DFT results

BaAu3GaS4 [C2/m] | r2SCAN meta-GGA | crystallographic density D<sub>x</sub>: 6.45 g/cm3 | E<sub>hull</sub> (compound itself excluded from the hull): 67 meV/atom | cohesive energy (E<sub>coh</sub>): 3.82 eV/atom
lithium zinc arsenide [P4/nmm] | r2SCAN meta-GGA | E<sub>f</sub>: -0.55 eV/atom
Ca<sub>3</sub>LaGaSb<sub>4</sub> [Cc] | r2SCAN meta-GGA | cell volume per atom: 31.4 Å³ per atom
RaSnWO<sub>6</sub> [P-1] | r2SCAN meta-GGA | E<sub>f</sub>: -2.44 eV/atom
AlNb<sub>2</sub>N<sub>3</sub> [P6<sub>3</sub>/mmc] | r2SCAN meta-GGA | theoretical band gap: 0.00 eV
BaHfAg<sub>4</sub> [Pmma] | r2SCAN meta-GGA | E<sub>f</sub>: -0.16 eV/atom
Fe<sub>3</sub>Ge<sub>2</sub> [R-3m] | r2SCAN meta-GGA | K<sub>0</sub>: 123 GPa
LuSc<sub>3</sub>O<sub>6</sub> [R-3] | r2SCAN meta-GGA | net spin moment: 0.00 μB per atom
ZnMo<sub>2</sub>O<sub>7</sub> [C2/c] | r2SCAN meta-GGA | shear modulus of elasticity: 54 GPa | modulus of elasticity: 135 GPa
Cs8AuTl6In5 [R-3c] | r2SCAN+rVV10 | cell volume per atom: 42.6 Å³ per atom
SrCaMoTe<sub>4</sub> [P2/m] | r2SCAN+rVV10 | E<sub>hull</sub> (compound itself excluded from the hull): 58 meV/atom | cohesive energy (E<sub>coh</sub>): 4.09 eV/atom
CuCoVO<sub>4</sub> [Cmcm] | r2SCAN+U+rVV10 | shear modulus of elasticity: 49 GPa | modulus of elasticity: 132 GPa
LiThNpO<sub>6</sub> [Pbcn] | r2SCAN meta-GGA | E<sub>f</sub>: -2.99 eV/atom
O3-LiMoO<sub>2</sub> | HSE06 hybrid DFT | cell volume per atom: 8.8 Å³ per atom
Zn3O2Se [P61] | r2SCAN+rVV10 | E<sub>f</sub>: -1.27 eV/atom
ScNiAl<sub>2</sub>(0 4 1) [Cmcm], spin-unpolarized | r2SCAN meta-GGA | E<sub>surf</sub>: 1.75 J/m2
Sn2SiTe6 [Cm] | r2SCAN+rVV10 | cell volume per atom: 32.0 Å³ per atom
CoSi(BO<sub>3</sub>)<sub>2</sub> [R-3] | r2SCAN+U | E<sub>f</sub>: -2.48 eV/atom
Zn<sub>7</sub>FeScO<sub>10</sub> [R3m] | r2SCAN+U | shear modulus of elasticity: 50 GPa | modulus of elasticity: 135 GPa
TiMnRu2Si2 [P-3m1], (0001) surface, no spin | DFT (PBEsol) | E<sub>vac</sub> − E<sub>F</sub>: 4.67 eV
AuGeSe3 [C2/m] | r2SCAN+rVV10 | crystallographic density D<sub>x</sub>: 6.61 g/cm3 | E<sub>hull</sub> (compound itself excluded from the hull): 27 meV/atom | cohesive energy (E<sub>coh</sub>): 3.38 eV/atom
Ti<sub>2</sub>NiGe<sub>2</sub> [P6<sub>3</sub>/mmc] | r2SCAN meta-GGA | crystallographic density D<sub>x</sub>: 6.53 g/cm3 | E<sub>hull</sub> (compound itself excluded from the hull): 283 meV/atom | cohesive energy (E<sub>coh</sub>): 4.79 eV/atom | N(E<sub>F</sub>): 0.31 per eV per atom
Ag2TiSnO6 [Cmmm] | r2SCAN+rVV10 | crystallographic density D<sub>x</sub>: 6.45 g/cm3 | E<sub>hull</sub> (compound itself excluded from the hull): 107 meV/atom | cohesive energy (E<sub>coh</sub>): 4.75 eV/atom | N(E<sub>F</sub>): 0.06 per eV per atom
zirconia [P4/n] | r2SCAN meta-GGA | cell volume per atom: 10.9 Å³ per atom; vs expt.: ZrO2 (P21/c): volume = 11.72 Å³/atom (diffraction)